DFT results

GW (G₀W₀@PBE) predicts that lithium tantalum niobium oxide (Li2TaNbO6) in P4/m has a calculated minimum direct band gap of 3.453 eV. HSEsol predicts that a freestanding sheet of tin lead fluoride (SnPbF8) has a calculated minimum direct band gap of 4.493 eV. PBEsol gives SnGe2SiO8 in P-1 (+2% biaxial (001) strain at constant perpendicular cell length) a calculated minimum direct band gap of 1.365 eV. GW (G₀W₀@LDA) gives potassium niobium selenide (KNbSe3) in R3m (pressure: 1.5 GPa) a calculated minimum direct band gap of 1.280 eV. HSE06@PBE gives WMoS4 in Cm a calculated minimum direct band gap of 1.775 eV. Experimentally, Mo0.5W0.5S2 (alloy, P63/mmc) has a smallest direct gap of 1.86 eV (300 K, A exciton transition energy, exciton binding not added). PBE gives strontium hafnium oxide in P4mm a calculated minimum direct band gap of 4.133 eV. In experiments on SrHfO3 (Pnma), the band gap is 6.1 eV (film, spectroscopic ellipsometry). GLLB-SC gives 6H-carborundum (uniaxially strained by +0.5% along [11-20]) a calculated minimum direct band gap of 4.420 eV. As measured, unstrained SiC (3C, F-43m) has a smallest direct gap of 6.0 eV (298 K). PBE predicts that indium gallium aluminum arsenide (In2GaAlAs4) in Pmm2 (-2.4% biaxial (100) strain at constant perpendicular cell length) has a calculated minimum direct band gap of 0.667 eV. HSE06@PBE predicts that indium aluminum sulfide (InAlS3) in R3c (shear strain of +4.5% between the [11-20] and [0001] directions) has a calculated minimum direct band gap of 2.436 eV. PBEsol+D3 gives wurtzite zinc telluride a calculated minimum direct band gap of 1.455 eV. As measured, ZnTe (P63mc) has a band gap of 2.3 eV (nanostructure, micro-photoluminescence of single nanowires at room temperature). HSE06@PBE gives a sheet of GeSb2SeTe3 (+1% biaxial strain in its plane) a calculated minimum direct band gap of 1.072 eV. PBE gives Pb6S5Se in P-3m1 a calculated minimum direct band gap of 0.238 eV. HSE06@PBE predicts that lead mercury sulfide (PbHgS2) in R3m has a calculated minimum direct band gap of 1.794 eV. r²SCAN gives lead bismuth hafnium oxide (PbBi2HfO6) in R32 (pressure: 6 GPa) a calculated minimum direct band gap of 1.065 eV. HSE06 predicts that beta-anhydrous magnesium chloride in P-3m1 has a calculated minimum direct band gap of 6.887 eV. Experimentally, MgCl2 (R-3m) has a band gap of 9.2 eV. GW (G₀W₀@LDA) gives HfSnS4 in P3m1 (-2% biaxial strain in the (0001) plane) a calculated minimum direct band gap of 2.530 eV. HSE06@PBE predicts that anti-CdCl2-type dicesium oxide has a calculated minimum direct band gap of 2.939 eV. Experimentally, it has a smallest direct gap of 2.2 eV (powder, 4.2 K, optical absorption). HSEsol gives scandium aluminum nitride (Sc3AlN4) in P-6m2 a calculated minimum direct band gap of 2.853 eV. HSE06+D3(BJ) gives Mg2SeTe in Pmn2_1 a calculated minimum direct band gap of 2.845 eV. HSE06@PBE gives magnesium monoxide ((111) biaxial strain, ε = +1.6%) a calculated minimum direct band gap of 5.875 eV. In the lab, unstrained MgO (magnesia, Fm-3m) shows a band gap of 7.8 eV. HSE06@PBE predicts that tin zinc oxide (SnZnO2) in P4mm has a calculated minimum direct band gap of 2.500 eV. WC gives hafnium zirconate in P-4m2 a calculated minimum direct band gap of 4.332 eV. PBE+U gives rhombohedral BiFeO3 in R3c (-0.75% biaxial strain in the (0001) plane) a calculated minimum direct band gap of 2.306 eV. GW (G₀W₀@PBE) predicts that Al2PAs in P-4m2 (lattice parameters set to Ga2PAs values) has a calculated minimum direct band gap of 2.097 eV.